First-principles data

[PBEsol] Fe2BiLaO6 (space group R3), (0001)-plane biaxial strain: +1.6%, cell clamped out of plane: net moment = 0.60 μB per atom
[r2SCAN] NbFePb2O6 (space group P4/mmm) (remark: not the ground state): net moment = 0.48 μB per atom
[r2SCAN] olivine FeLiPO4, -3% equibiaxial strain in (001) (remark: not the ground state): net moment = 0.57 μB per atom [experimental value: unstrained FeLiPO4 (orthorhombic olivine, Pnma): saturation moment per atom 0.6286 μB (single crystal, in a saturating field, 5 K, pulsed-field magnetization)]
[PBE+U] FeCuRbO2 (space group C2/m): net moment = 0.00 μB per atom
[PBE] FeRuBi2O6 (space group R3), +2.4% equibiaxial strain in (0001) (remark: not the ground state; doubtful): net moment = 0.38 μB per atom
[HSE06] VS2, sheet: net moment = 0.33 μB per atom
[PBEsol] Fe2OF3 (space group Amm2) (remark: doubtful): net moment = 1.50 μB per atom
[PBE] Fe3Ni5Zn2 (space group P4/mmm), +2.25% shear strain between [100] and [001]: net moment = 1.02 μB per atom
[HSE06] Nb2NiO6 (space group P-1), in the NiV2O6 lattice: net moment = 0.22 μB per atom
[vdW-DF-cx] MnSiN2 (space group Pna2_1), AFM, alternating (001) planes: net moment = 0.00 μB per atom
[SCAN] PtPd2Co2Fe5 (space group Amm2): net moment = 1.99 μB per atom
[HSE06] CrHf4N5 (space group I4/m): net moment = 0.33 μB per atom